{"compound": "AuLaGe", "space_group": "No. 187", "method": "r²SCAN", "volume [Å³/atom]": 24.1, "experimental value": "AuLaGe (P63mc): volume 23.45 Å³/atom (diffraction)"}
{"compound": "CsCNSe", "space_group": "Pnma", "method": "PBEsol", "volume [Å³/atom]": 27.1}
{"compound": "Cs2Te3", "space_group": "No. 71", "method": "r²SCAN", "volume [Å³/atom]": 44.4}
{"compound": "AuKC2", "space_group": "No. 131", "method": "SevenNet-0 (machine-learned potential)", "volume [Å³/atom]": 26.7}
{"compound": "Sn4Sb2Te5Se3", "space_group": "P1", "method": "PBEsol", "volume [Å³/atom]": 31.1}
{"compound": "Al7P4SbAs2", "space_group": "No. 1", "method": "PBEsol", "volume [Å³/atom]": 22.2}
{"compound": "Si (silicon)", "space_group": "No. 11", "method": "HSE06", "volume [Å³/atom]": 20.7, "experimental value": "Si (Fd-3m): volume 20.02 Å³/atom (diffraction)"}
{"compound": "BiScSb2S6", "space_group": "No. 8", "method": "LDA", "volume [Å³/atom]": 21.7}